First-principles data

PBE+D3(BJ) predicts that 3R-NbS2 (space group R3m) has a density of states within about 0.2 eV of the Fermi level of 0.861 states/eV per atom and a mean Fermi velocity of 2.495 10⁵ m/s.
optB88-vdW predicts that HfCSi (space group Fdd2) (at 1.5 GPa) has a density of states within about 0.2 eV of the Fermi level of 0.212 states/eV per atom.
r2SCAN+D3(BJ) predicts that AlCu (space group R-3m) (biaxial ε_∥ = +2.4%, (10-10) plane) has a density of states within about 0.2 eV of the Fermi level of 0.309 states/eV per atom.
PBEsol predicts that ordered Ta0.25Nb0.75N (space group P-6m2) (biaxial ε_∥ = +1.5%, (10-10) plane) has a density of states within about 0.2 eV of the Fermi level of 0.194 states/eV per atom, an energy relative to the unstrained cell of 9.724 meV/atom and a mean in-plane stress, positive in tension of 9.943 GPa.
PBE gives simple cubic Bi (space group Pm-3m) a density of states within about 0.2 eV of the Fermi level of 0.594 states/eV per atom and a mean Fermi velocity of 15.85 10⁵ m/s.
PBE predicts that α-nickel(II) sulfide has a density of states within about 0.2 eV of the Fermi level of 0.661 states/eV per atom and a mean Fermi velocity of 3.472 10⁵ m/s.
LDA predicts that TiCrO3 (space group R-3) has a density of states within about 0.2 eV of the Fermi level of 0.373 states/eV per atom, a spin polarisation near the Fermi level of 19.53 % and a largest spin moment on one atom of 1.995 μB.
PBE gives a sheet of ordered Sn0.5Ge0.5Se2 (same cell size and shape as SnGeS4) a density of states within about 0.2 eV of the Fermi level of 0.225 states/eV per atom.
optB86b-vdW predicts that Co4GePt (space group P-6m2) (same cell size and shape as Co4GeSi) has a density of states within about 0.2 eV of the Fermi level of 1.189 states/eV per atom, a spin polarisation near the Fermi level of -46.22 % and a largest spin moment on one atom of 1.400 μB.
r2SCAN predicts that Ta2WPtSi4 (space group Pm) has a density of states within about 0.2 eV of the Fermi level of 0.539 states/eV per atom.
PBE predicts that Ga2B3N4As (space group R3m) (biaxial ε_∥ = -1.2%, (0001) plane) has a density of states within about 0.2 eV of the Fermi level of 0.130 states/eV per atom.
SCAN gives body-centered cubic vanadium (at 2.5 GPa) a density of states within about 0.2 eV of the Fermi level of 1.668 states/eV per atom and a mean Fermi velocity of 4.157 10⁵ m/s.
LDA gives rock-salt vanadium nitride (space group Fm-3m) a density of states within about 0.2 eV of the Fermi level of 0.774 states/eV per atom and a mean Fermi velocity of 4.563 10⁵ m/s.
PBE gives hcp Al (space group P63/mmc) (+0.5% biaxial strain in the (0001) plane) a density of states within about 0.2 eV of the Fermi level of 0.423 states/eV per atom, a mean Fermi velocity of 14.67 10⁵ m/s, an energy relative to the unstrained cell of 0.463 meV/atom and a mean in-plane stress, positive in tension of 0.719 GPa.
LAK gives Mn6AgZnN2 (space group P4/mmm) (+3% [110] uniaxial strain) a density of states within about 0.2 eV of the Fermi level of 0.359 states/eV per atom, a spin polarisation near the Fermi level of -11.90 % and a largest spin moment on one atom of 3.489 μB.
vdW-DF-cx gives Pb2HfNbO6 (space group P4mm) a density of states within about 0.2 eV of the Fermi level of 0.449 states/eV per atom.
PBE predicts that WSiC2 (space group P3m1) (+1.5% shear strain between [1-100] and [0001]) has a density of states within about 0.2 eV of the Fermi level of 0.334 states/eV per atom.
AM05 gives Nb2Zr2N3 (space group I4/mmm) (+1.2% [110] uniaxial strain) a density of states within about 0.2 eV of the Fermi level of 0.464 states/eV per atom, an energy relative to the unstrained cell of 1.844 meV/atom and a uniaxial stress, positive in tension of 3.808 GPa.
r2SCAN gives MoIr (space group P-6m2) a density of states within about 0.2 eV of the Fermi level of 0.747 states/eV per atom, a mean Fermi velocity of 6.000 10⁵ m/s and an energy relative to the P-3m1 structure of -320.6 meV/atom.
LDA (VWN) gives a sheet of NaGaSSe (on the lattice of InGaSSe) a density of states within about 0.2 eV of the Fermi level of 1.456 states/eV per atom.
PBEsol gives Cs2PdF4 (space group I4/mmm) (same cell size and shape as Cs2CuF4) a density of states within about 0.2 eV of the Fermi level of 0.259 states/eV per atom.
LDA predicts that RuSi2 (space group Fm-3m) has a density of states within about 0.2 eV of the Fermi level of 0.733 states/eV per atom and a mean Fermi velocity of 5.723 10⁵ m/s.
PBEsol predicts that CeRu2Si2 (space group I4/mmm) has a density of states within about 0.2 eV of the Fermi level of 1.127 states/eV per atom, a spin polarisation near the Fermi level of 23.06 % and a largest spin moment on one atom of 0.245 μB.
LDA gives Sr2NbTiO6 (space group P4/mmm) (applied [110]–[001] shear of +2.25%) a density of states within about 0.2 eV of the Fermi level of 0.182 states/eV per atom, an energy relative to the unstrained cell of 1.687 meV/atom and a shear stress of 1.988 GPa.
Measurements on CoPt (P4/mmm) find an ordered moment of 1.7 μB (for Co, on a powder). LDA predicts that Bh-ordered CoPt (at 4 GPa) has a density of states within about 0.2 eV of the Fermi level of 0.994 states/eV per atom, a mean Fermi velocity of 3.647 10⁵ m/s, a spin polarisation near the Fermi level of -62.89 % and a largest spin moment on one atom of 1.840 μB.
PBE predicts that Hf2Mo (space group P-3m1) (at 1 GPa) has a density of states within about 0.2 eV of the Fermi level of 1.114 states/eV per atom.
WC gives MoPdGe (space group P4/nmm) a density of states within about 0.2 eV of the Fermi level of 0.632 states/eV per atom.
LDA gives GaSbSeTe2 (space group R3m) a density of states within about 0.2 eV of the Fermi level of 0.186 states/eV per atom, an elastic constant C11 of 58.01 GPa, an elastic constant C12 of 52.25 GPa, an elastic constant C13 of 23.15 GPa, an elastic constant C33 of 42.13 GPa and an elastic constant C44 of -4.08 GPa.
LDA+SOC gives GaN (space group Fm-3m) (on the lattice of ScN) (remark: doubtful) a density of states within about 0.2 eV of the Fermi level of 0.122 states/eV per atom.
PBE+D3(BJ) gives VSnS2Se2 (space group P3m1) (biaxial ε_∥ = +0.8%, (0001) plane) a density of states within about 0.2 eV of the Fermi level of 0.426 states/eV per atom, a spin polarisation near the Fermi level of 76.68 %, a largest spin moment on one atom of 1.197 μB, an energy relative to the unstrained cell of 1.096 meV/atom and a mean in-plane stress, positive in tension of 0.951 GPa.
r2SCAN predicts that Fe2Co3Pt3 (space group P4mm) (+1% [100] uniaxial strain) has a density of states within about 0.2 eV of the Fermi level of 0.589 states/eV per atom, a spin polarisation near the Fermi level of -50.35 % and a largest spin moment on one atom of 3.191 μB.
WC gives ordered Cs0.5K0.5 (space group Pm-3m) (biaxial ε_∥ = -2%, (001) plane) a density of states within about 0.2 eV of the Fermi level of 0.982 states/eV per atom, a mean Fermi velocity of 4.391 10⁵ m/s, an energy relative to the unstrained cell of -0.224 meV/atom and a mean in-plane stress, positive in tension of 0.001 GPa.